crystal, symmetry, case, functional, remark, result, measured
Ca3PSb, Pmm2, -0.75% biaxial strain in the (010) plane, PBE, -, wavenumber of the lowest-lying optical phonon at the Brillouin zone centre (negative if imaginary) 61.29 1/cm, -
Ga2InBP4, P3m1, -, LAK, -, calculated minimum vertical band gap 0.332 eV, -
MgZn5O6, Cm, +1.2% uniaxial strain along [001], MACE-MPA-0 (machine-learned potential), -, total energy per atom referenced to zero strain 0.569 meV per atom; uniaxial stress (tension positive) 1.236 GPa, -
VGaMg2P4, I-4, -1% biaxial strain in the (100) plane, r²SCAN, without LO-TO splitting, highest optical phonon frequency at Γ 420 1/cm, -
Ga2PAs, P3m1, -, PBEsol, -, calculated VBM–CBM gap 0.83 eV, "Ga2PAs (alloy, F-43m): band gap 2.0 eV (300 K)"
ScGeSbTe4, I-4m2, -, PBE, -, unit-cell parameter a 6.033 Å; lattice constant c 11.92 Å; density ρ 5.739 g cm⁻³; mean nearest-neighbor separation 2.968 Å; shortest Sc–X distance (X in the first shell) 2.904 Å; largest Sc–ligand distance in the first coordination shell 3.017 Å, -
GaSc5N6, P-6m2, -, r²SCAN, -, hole effective mass (harmonic mean over directions) 0.332 mₑ, -
Zn2HgCdS4, P3m1, at 4 GPa, PBE, -, hole effective mass (harmonic mean over directions) 0.340 mₑ, -
NiPtFeMn, Pmm2, -1% biaxial strain in the (001) plane, PBEsol, -, net spin moment 0.00 Bohr magnetons per atom, -
4H-SiC, P6_3mc, started as P63mc (form 2), revPBE+D3(BJ), -, calculated minimum vertical band gap 3.401 eV, "SiC (cubic, F-43m): smallest direct gap 6.0 eV (300 K)"
ordered Al0.75In0.25P, P-43m, -, PBE+D3, -, wavenumber of the lowest-lying optical phonon at the Brillouin zone centre (negative if imaginary) 96.51 1/cm, -
zinc-blende CuCl, F-43m, +1% uniaxial strain along [001], MACE-MPA-0 (machine-learned potential), without LO-TO splitting, highest optical phonon frequency at Γ 144 1/cm, "unstrained CuCl (F-43m): highest zone-centre phonon 166 cm⁻¹ (4.2 K, inelastic neutron scattering)"